Calculated properties

Formula  Symmetry  Case  Functional  Remark  Total magnetic moment per atom [Bohr magnetons per atom]  measured
(110) FePd₂Au surface  P4/mmm  5.9 Å film  hybrid DFT (HSE06)  doubtful: the run may have ended in a false, metastable or unconverged electronic or spin state  1.01  -
dichromium boride  -  (010)-cut slab, about 7 Å thick, with Mn for the outermost Cr  DFT (r2SCAN)  doubtful  0.46  -
Co4Pt4NiRh5  Pm  -  DFT (r2SCAN)  -  0.95  -
Ru3Co2Ni2  Cm  (010) surface, 3.9 Å film  HISS  doubtful: the run may have ended in a false, metastable or unconverged electronic or spin state  1.55  -
FeCuAs₂O₆  R3  -  HSEsol  doubtful  0.30  -
(110) Co₃Pt₄Cu surface  P4/mmm  9.5 Å film  HISS  doubtful: the cells may be in different spin or electronic states, so their differences needn't come from the stated change  1.05  -
Ta2NbVN4  P-6m2  (11-20) surface, 7.2 Å film  DFT (r2SCAN)  doubtful  0.05  -
Fe₃Pt  P6₃/mmc  -  DFT-PBEsol  -  2.01  Fe0.75Pt0.25 (Pm-3m): saturation moment per atom 2.15 μB
(101) V₂MnRu₃ surface  P4/mmm  8.5 Å film  DFT (r2SCAN)  not the ground state  0.94  -
CeGa₂  P6/mmm  -  DFT-PBEsol  -  0.17  saturation moment per atom 0.4667 μB
(001) MnGa₁₂ surface  Im3̄  3.7 Å film  DFT-PBEsol  -  0.26  -
Hf2ZrV2Se10  C2/m  -  BEEF-vdW  -  0.15  -
Na6CrFeSi2C2O14  Pm  -  DFT-PBEsol  not the ground state  0.31  -
PbMn2Cl6  P-31m  (11-20) surface, 9.7 Å film  SOGGA  -  1.11  -
AmP  Fm-3m  -  rVV10  -  3.00  -
Ir2Co3  I4/mmm  (110) surface, 7.5 Å film  GAM  -  1.32  -
(111) Mn₃Ir surface  Pm3̄m  8.2 Å film  DFT (LDA)  doubtful  0.00  -
FeCo3Ni2  C2/m  -  hybrid DFT (HSE06)  -  1.72  -
(101) CaCo₂Sn₂ surface  I4/mmm  3.9 Å film  DFT (r2SCAN)  -  0.64  -
Fe2Mo  P63/mmc  (10-10) surface, 12.0 Å film  DFT (r2SCAN)  doubtful  1.77  -
cubic BaFeO₃  Pm3̄m  -  r2SCAN+rVV10  -  0.80  saturation moment per atom 0.7 μB (cubic perovskite, powder, in a saturating field, magnetisation)
RhCo2NiAl4  R-3m  (10-10) surface, 3.5 Å film  hybrid DFT (HSE06)  -  0.35  -
Sc2FeCo3  P63/mmc  (10-10) surface, 8.4 Å film  hybrid DFT (HSE06)  -  1.06  -
Fe₆Mn₂Co  R3̄  -  DFT-PBEsol  -  1.87  -
CaIrO3  R-3  -  DFT (r2SCAN)  -  0.20  CaIrO3 (Cmcm): saturation moment per atom 0.008 μB (polycrystal, 5 K, SQUID magnetometry)
Pd₇Ni₅  -  (100)-cut slab, about 11 Å thick  DFT (r2SCAN)  -  0.56  -
beta-USi2  P6/mmm  -  hybrid DFT (HSE06)  doubtful: the cells may be in different spin or electronic states, so their differences needn't come from the stated change  0.82  -
RhCo  -  (110)-cut slab, about 9 Å thick ({100} on the underlying cubic axes), with Nb for the outermost Co  DFT (r2SCAN)  -  0.75  -
Ba₂CoN₂  I4/mmm  -  DFT (r2SCAN)  -  0.59  -
Ti₃Mn₄Cr  Im3̄m  -  DFT (LDA)  doubtful: the smearing may have much effect on the result  0.00  -
(101̄0) Rb₂LiCrI₆ surface  P3̄m1  20.5 Å film  DFT (LDA)  -  0.30  -
(0001) Mn₂Ga₂Si surface  P3̄m1  10.0 Å film  rMS-RPBEl  -  0.93  -